At the TPSSh level, In2AlGaP2Sb2 (space group Cm) (-2.4% biaxial strain in the (010) plane) shows a calculated direct gap Eg,dir of 1.245 eV.
According to HSE06, L12 TiRh₃ (+3% uniaxial strain along [001], other dimensions held) has a calculated bandgap of 0.00 eV. Measurements on unstrained TiRh3 (Pm-3m) find a band gap of 0 eV (a metal, no gap).
According to PBEsol, AuPd₂Sn (space group P4/mmm) has a ρ × λ (directional average) of 9.282 10⁻¹⁶ Ω m², a (ρλ)_ab of 9.528 10⁻¹⁶ Ω m², a c-axis resistivity scaling figure of merit (ρ0λ) of 8.825 10⁻¹⁶ Ω m², a Poisson's ratio (Voigt–Reuss–Hill average) of 0.396, a polycrystalline longitudinal sound velocity of 4.031 km/s and a transverse sound velocity vt of the polycrystalline aggregate of 1.675 km/s.
According to HSE06, Rb₃CdH₅ (space group I4/mcm) (+2.4% biaxial strain in the (001) plane, other dimensions held) has a calculated direct gap Eg,dir of 4.239 eV.
At the WC level, wurtzite beryllia (-2.25% uniaxial strain along [0001], other dimensions held) shows a strain energy Es of 5.582 meV/atom and a σ (uniaxial, tension positive) of -11.01 GPa.
At the rVV10 level, AsSeCl (space group P3m1) (+3% biaxial strain in the (0001) plane, other dimensions held) shows a min. optical phonon freq. at Γ (imag. as negative) of 79.34 cm⁻¹.
According to r2SCAN0, Pb₃HgSTe₃ (space group R3m) (remark: doubtful: this method may have relaxed the cell to another structure than the given one) has an average volume per atom of 31.6 Å³ per atom.
According to HSE06, KInSi (space group P6̄m2) has a calculated bandgap of 0.38 eV.
At the PBEsol level, Hf₂GaO (space group R3m) (remark: without LO-TO splitting) shows a top zone-centre optical mode of 458 cm⁻¹.
At the PBEsol level, Sc₃Zn₄Si₂ (space group P6̄2m) shows a min. optical phonon freq. at Γ (imag. as negative) of 133.3 cm⁻¹, a phonon contribution to the basal-plane electrical resistivity at 300 K of 32.98 uOhm cm, a phonon contribution to the c-axis resistivity at 300 K of 34.22 uOhm cm, an electron-phonon coupling strength λ of 0.217 and an electronic mean free path ℓ at 300 K of 8.495 nm.
According to rVV10, CuPt-ordered InAlP2 (space group R3m) has a calculated direct gap Eg,dir of 1.492 eV. When In0.5Al0.5P (zincblende random alloy, F-43m) is measured, the smallest direct gap is 2.6 eV (film, low-temperature optical absorption).
According to PBEsol, Hf₂GaZn₃ (space group R3̄m) has a resistivity ρ at 300 K of 34.0 uOhm cm.
According to LDA, PbSiGe₂ (space group C2/m) (remark: doubtful: it includes the strain energy of another functional's geometry) has a formation energy of 0.20 eV/atom.
According to r2SCAN+D4, SrMg₂H₆ (space group P3̄1m) has an average volume per atom of 12.8 Å³ per atom.
At the r²SCAN level, Cr3Si-type V₃Ge (+2.4% uniaxial strain along [110], other dimensions held) shows a N(E) within ~0.2 eV of EF of 1.368 states/eV per atom, a strain energy Es of 5.660 meV/atom and a σ (uniaxial, tension positive) of 6.200 GPa.
At the rVV10 level, Hf₂SnPtS₈ (space group P3m1) shows a min. optical phonon freq. at Γ (imag. as negative) of 17.22 cm⁻¹.
At the PET-MAD-S 1.6 (machine-learned potential) level, In₄Ga₂P₃As₃ (space group Pmm2) shows a formation energy of -0.39 eV/atom.
According to PET-OMAD-S+D3(BJ) (machine-learned potential), beta-platinum(IV) oxide (space group Pnnm) (-3% uniaxial strain along [001]) has a strain energy Es of 10.19 meV/atom and a σ (uniaxial, tension positive) of -10.42 GPa.
At the HSE06 level, Mg₄ZnO₅ (space group I4/mmm) (-1.2% biaxial strain in the (001) plane) shows a calculated direct gap Eg,dir of 5.583 eV.
According to PBEsol, CsLuTeSe (space group R3m) has a calculated direct gap Eg,dir of 1.654 eV.
According to PBEsol, Hf₃TiRu₂Pt₂Sb₄ (space group C2) has an average volume per atom of 20.2 Å³ per atom.
According to PBEsol, SnGe₃Si₂N₈ (space group R3m) (remark: without LO-TO splitting) has a top zone-centre optical mode of 940 cm⁻¹.
According to HSE06, WRuAg₂ (space group Amm2) has a calculated bandgap of 0.00 eV.
At the HSE06 level, MnPtO4 (space group I41md) shows an average volume per atom of 9.9 Å³ per atom.
According to r²SCAN, CuAgGa₂O₄ (space group P2/m) has a transverse sound velocity vt of the polycrystalline aggregate of 2.918 km/s and a Debye temperature ΘD from the average sound velocity of 432.4 K.
At the HSE06 level, InAlO₂ (space group Pna2₁) shows a min. optical phonon freq. at Γ (imag. as negative) of 24.61 cm⁻¹.
At the PBEsol level, ZrCoNiZn (space group F4̄3m) (+0.5% uniaxial strain along [111]) shows a N(E) within ~0.2 eV of EF of 0.830 states/eV per atom, a Fermi velocity averaged over the Fermi surface of 3.136 10⁵ m/s, a strain energy Es of 0.188 meV/atom and a σ (uniaxial, tension positive) of 0.939 GPa.
At the HSE06 level, Ti3S2Te4 (space group P3m1) (at 4 GPa) shows a calculated bandgap of 0.00 eV.
According to GW (G₀W₀@PBEsol), tetragonal lead titanium oxide (space group P4mm) (+2% uniaxial strain along [100], other dimensions held) has a calculated direct gap Eg,dir of 3.875 eV.
At the r²SCAN level, HfZr₂SnC₄ (space group P3m1) (remark: without LO-TO splitting) shows a top zone-centre optical mode of 678 cm⁻¹.
At the WC level, K₂SCl₄ (space group I4/mmm) (remark: doubtful) shows an electron effective mass of 0.82 m_0.
At the r2SCAN-L level, Ga₂Al₂BSb₅ (space group R3m) shows a N(E) within ~0.2 eV of EF of 0.033 states/eV per atom.